Simulation summary

Crystal & Symmetry & System & Functional & Remark & Result & experiment \\
\hline
(0001) hcp technetium surface & - & - & r²SCAN & - & E$_{vac}$ − E$_{F}$ 4.67 eV & Tc (P63/mmc): work function = 4.58 eV (polycrystal) \\
PdMg$_{2}$O$_{4}$ & Imma & - & r²SCAN & - & G 64 GPa; tensile modulus 168 GPa & - \\
Zn$_{5}$Pt$_{2}$Sr$_{5}$ & C2/m & neutral vacancy on the zinc sublattice (VZn), Zn-rich & r²SCAN & - & defect formation energy 0.52 eV & - \\
Al$_{5}$BeIr$_{8}$Cs$_{2}$Ge$_{2}$ & I4/mmm & - & r2SCAN+rVV10 & - & net magnetic moment μ 0.00 μB per atom & - \\
(001) PdCaSr surface & Pnma & - & r²SCAN & - & E$_{vac}$ − E$_{F}$ 2.54 eV & - \\
ScGeSe$_{3}$ & P$\bar{3}$1m & - & r2SCAN+rVV10 & - & cell volume per atom 25.0 Å3/atom & - \\
IrTc$_{3}$Y$_{2}$ & P6$_{3}$/mmc & - & PBEsol & - & cell volume per atom 17.7 Å3/atom & - \\
Li2NdAlO4 & I-42m & - & HSE06 & 4f moments left out & net magnetic moment μ 0.00 μB per atom & - \\
O3-type sodium ferrite & - & - & r²SCAN & - & cell volume per atom 10.5 Å3/atom & NaFeO2 (Pna21): volume = 13.60 Å³/atom (diffraction) \\
CdMgB & P$\bar{3}$m1 & - & r²SCAN & - & net magnetic moment μ 0.00 μB per atom & - \\
BiW$_{5}$Ti$_{2}$Rb & P4/nmm & - & r2SCAN+rVV10 & - & net magnetic moment μ 0.00 μB per atom & - \\
ZrTaS4 & P2/m & - & r2SCAN+D4 & - & G 28 GPa; tensile modulus 68 GPa & - \\
(10$\bar{1}$7) TlFeCO$_{6}$Se surface & R3 & - & r2SCAN+U+rVV10 & - & surface energy per unit area 0.41 J/m2 & - \\
TiMn$_{2}$O$_{6}$ & P4$_{2}$/mnm & - & r²SCAN & - & cell volume per atom 9.6 Å3/atom & - \\
(10$\bar{1}$4) Ag$_{3}$As$_{2}$O$_{6}$ surface & P6$_{3}$/mcm & - & r²SCAN & - & ionization potential 6.10 eV & - \\
InHgK$_{3}$TeS$_{3}$ & P2$_{1}$/c & vacancy on the tellurium sublattice (VTe) & r2SCAN, against HSE06's band edges & - & donor depth below E$_{c}$ 1.68 eV; distance of the deepest charge transition level from the closer band edge 0.70 eV & - \\
Cr2B & I4/mcm & dilute Cu solute & PBEsol & - & E$_{sol}$(Cu) 1.41 eV; solution energy of Cu at the solubility limit 1.41 eV; Cu solute misfit volume ΔV 0.5 Å3; solution enthalpy difference (at saturation minus from the element) 0.00 eV & - \\
Ga2ZrSe4 & R3m & (0001) surface & r²SCAN & - & surface energy per unit area 0.03 J/m2 & - \\
GaIr$_{2}$ & Pmm2 & no spin & r²SCAN & - & cell volume per atom 14.1 Å3/atom & - \\
Pt$_{4}$Br$_{7}$F$_{9}$ & P2 & - & rev-vdW-DF2 & - & calculated band-gap energy 0.96 eV & - \\
(102) chalcopyrite SnBeAs$_{2}$ surface & I$\bar{4}$2d & - & r²SCAN & - & surface energy per unit area 0.87 J/m2 & - \\
(111) VZrGe surface & P4/nmm & - & r²SCAN & - & surface energy per unit area 1.97 J/m2 & - \\
(11$\bar{2}$0) InZr$_{2}$ surface & P6$_{3}$/mmc & - & r²SCAN & - & surface energy per unit area 1.55 J/m2 & - \\
(0001) bismuth monotelluride surface & P$\bar{3}$m1 & - & PBEsol & - & surface energy per unit area 0.09 J/m2 & - \\
Re$_{2}$AuPdN$_{4}$ & P$\bar{3}$m1 & - & r²SCAN & - & net magnetic moment μ 0.00 μB per atom & - \\
OsNbSi$_{2}$ & Pbam & elements: metals & r²SCAN & - & minimum swap energy ΔE$_{swap}$ over pairs of unlike atoms 2.18 eV & - \\
Al$_{2}$Sr$_{3}$Li$_{2}$ON$_{4}$ & P2$_{1}$/c & - & r²SCAN & - & electronic part of the relative permittivity at the r²SCAN level 4.66 & - \\
Co8Al & I4/mmm & - & r²SCAN & - & heat of formation -0.07 eV/atom & - \\
TiVO4 & Cmmm & - & r²SCAN & - & G 123 GPa; tensile modulus 318 GPa & - \\
ordered YIn$_{0.9375}$Al$_{0.0625}$O$_{3}$ & P$\bar{1}$ & - & HSE06 & - & calculated band-gap energy 4.43 eV & - \\
BaCu2S2 & Pnma & S vacancy & the study of a defect in HSE06 (on r2SCAN's structures) & - & HSE06 donor charge transition level below the conduction band minimum 1.42 eV; HSE06 acceptor ionisation energy of the defect, measured from the top of the valence band 1.81 eV; depth of the deepest anion vacancy level from the nearest band edge (HSE06) 0.65 eV & - \\
Cu12AsSe5 & P1 & - & PBEsol & - & net magnetic moment μ 0.00 μB per atom & - \\